Computed values

According to r2SCAN, CoPtLu₂Sb₂ (#160) has a density of electronic states g(E) within roughly 0.4 eV on either side of the Fermi level of 0.587 states/eV per atom.
According to HSE06@PBE, ordered Sn₀.₅Ge₀.₅Sb₂Te₄ (#8) (remark: doubtful: the step to a band edge, which was taken from another method's bands, may not hold here) has a calculated band gap of 0.2 eV.
According to SevenNet-0+D3(BJ) (machine-learned potential), a Fe substitutional on Ga (site 4 of 4) in ordered GaSe₀.₇₅S₀.₂₅ (#156) (under +2% of biaxial strain in the (0001) plane, 1 in 16) has an energy of substitution of 1.7 eV.
At the PBEsol level, ScAlN2 (Cm) shows a cell volume per atom of 10 Å^3/atom.
At the PET-MAD-S 1.6 (machine-learned potential) level, an α-Nb₂C(100) slab (#62) (5.4 Å film) shows a surface energy γ of 3.1 J/m².
In the lab, SnSe (orthorhombic (GeS-type, Pnma)) shows an electron affinity of 4.03 eV ((100) face, photoemission plus optical absorption). According to HSE06, a rock-salt SnSe(001) slab (#225) (8.9 Å film) has an electron affinity (EA) of 3.6 eV.
At the LDA level, a neutral Co vacancy defect in NiCoSi₄ (#166) (24-atom cell, from the pure elements) (remark: doubtful: it includes the strain energy of another functional's geometry) shows a formation energy E_f of 3.3 eV.
Experimentally, LiO (P63/mmc) has a volume of 8.37 Å³/atom (diffraction). According to PBE, Föppl-structure LiO has a cell volume per atom of 8 Å^3/atom.
According to r2SCAN, neutral interstitial C in Sn₃Ge₈C (#6) (24-atom cell) has a density of electronic states g(E) within roughly 0.4 eV on either side of the Fermi level of 0.162 states/eV per atom.
According to PW91, NbBiK₂O₆ (#225) (remark: doubtful) has a hole conductivity effective mass (directional harmonic mean) of 1.448 m0.
According to r2SCAN+rVV10, PbPTe₃ (#148) has a conduction-band effective mass of 0.40 m0.
At the PBEsol level, a monoclinic NiP₂(001) slab (9.7 Å film) shows a surface energy γ of 1.8 J/m².
At the PBE+D3(BJ) level, InGaSSe (R3m) shows a hole conductivity effective mass (directional harmonic mean) of 0.243 m0.
According to LDA, neutral interstitial S in ordered WS₀.₂₅Se₁.₇₅ (#156) (36-atom cell, from the pure elements) (remark: doubtful: it includes the strain energy of another functional's geometry) has a formation energy E_f of 1.1 eV.
According to PBE+D3(BJ), PtHfSSe₃ (#6) (remark: doubtful) has a Hill-averaged shear modulus G_H of 24.92 GPa, an E_Hill of 59.90 GPa and a ν (Hill average) of 0.202.
According to PBE, ordered Na₀.₅K₀.₅Cl (#123) has an incompressibility of 20 GPa.